Computed values

In the lab, ZnO (P63mc) shows a volume of 11.80 Å³/atom (diffraction). B3 ZnO was studied in DFT-r2SCAN, where its V/N equals 11.8 Å3/atom.